Computed values

In the lab, Cu2V2O7 (C2/c) shows a bulk modulus of 53.9 GPa (single crystal, single-crystal X-ray diffraction in helium). At the r2SCAN+U level, beta-copper pyrovanadate [C2/c] shows a B0 of 84 GPa.
According to DFT-r2SCAN, ordered Ga0.5Al0.5I2 [Pna21] has a B0 of 6 GPa.
At the r2SCAN+rVV10 level, K2GeSb2 [Ibam] shows a B0 of 19 GPa.
According to DFT-r2SCAN, MoGe [Pnma] has a B0 of 185 GPa.
At the r2SCAN+rVV10 level, CoAl3O6 [R3] shows a B0 of 263 GPa.
At the DFT-r2SCAN level, Na2MnTiS4 [P2/m] shows a B0 of 57 GPa.
In experiments on VSi2 (P6222), the bulk modulus is 167.2 GPa (single crystal, Hill average of measured single-crystal elastic constants). According to DFT-r2SCAN, hexagonal vanadium disilicide has a B0 of 188 GPa.
According to DFT-r2SCAN, ordered In0.75Al0.25Se [P3m1] has a B0 of 20 GPa.
According to DFT-r2SCAN, La2Lu(BO3)3 [P21/c] has a B0 of 103 GPa.
At the DFT-r2SCAN level, Al3BC [P63/mmc] shows a B0 of 153 GPa.
At the r2SCAN+rVV10 level, ZnMnS2 [P-4m2] shows a B0 of 71 GPa.
At the DFT-r2SCAN level, Mn2NSe [I-42d] shows a B0 of 90 GPa.